First-principles data

B2GP-PLYP-D3(BJ)//ωB97X-D3(BJ) predicts that the gas-phase ion-pair formation e⁻ + GaH(OEt) → GaH⁻ + OEt⁺ (rearranged) + e⁻ (remark: not checked against measurements) has a thermochemical onset at 0 K of 8.64 eV. HSE06 (relaxed in HSE06) predicts that (O₂)_i in amorphous In–Ga–Zn–O (In:Ga:Zn = 3:2:1) (adjacent to a void, where the charge 0 state is a triplet O₂ molecule with no metal bound to either O) (remark: a learned potential made the glass; not checked against measurements, and a related check on crystals missed; one site in one model; includes a lasting rearrangement of the glass) has a correlation energy U of -0.51 eV. r²SCAN gives Ta₂AlC (tantalum aluminum carbide) (P6₃/mmc, hexagonal) an incompressibility of 205 GPa. In the lab, it shows a bulk modulus of 251 GPa (by compression in a diamond-anvil cell). r²SCAN+rVV10//rev-vdW-DF2 predicts that the loss of one H atom from adsorbed CHCHCHCHC to the Ru(0001) surface, leaving CCHCHCHC* and H* (remark: not checked against measurements) has a reaction energy relative to isolated adsorbed species, without coadsorbate interactions of -0.45 eV.